First-principles data

Nb3Fe3Ni3InGa2 (Imm2); GGA-PBEsol; mean atomic volume: 13.4 Å³ per atom
Au2CuZn (P4/mmm); LDA; mean atomic volume: 14.4 Å³ per atom
tetrarooseveltite (BiAsO4); HSE06; mean atomic volume: 12.6 Å³ per atom [observed: volume = 12.58 Å³/atom (diffraction)]
ZnAsP (C2); r²SCAN; mean atomic volume: 20.0 Å³ per atom
TiPS (Immm); PET-OMat-S (machine-learned potential); mean atomic volume: 15.5 Å³ per atom
CaF2-type FeSi2, -1% isotropic strain within the (111) plane; r²SCAN+rVV10; mean atomic volume: 12.6 Å³ per atom [observed: unstrained FeSi2 (P4/mmm): volume = 12.88 Å³/atom (diffraction)]
scheelite-type CaMoO4 (I41/a), -1% strain applied along the [001] axis; LDA; mean atomic volume: 12.3 Å³ per atom [observed: unstrained CaMoO4 (I41/a): volume = 12.99 Å³/atom (298 K, diffraction)]
Ca3Hf2PbO9 (P-3m1); PBEsol0; mean atomic volume: 13.7 Å³ per atom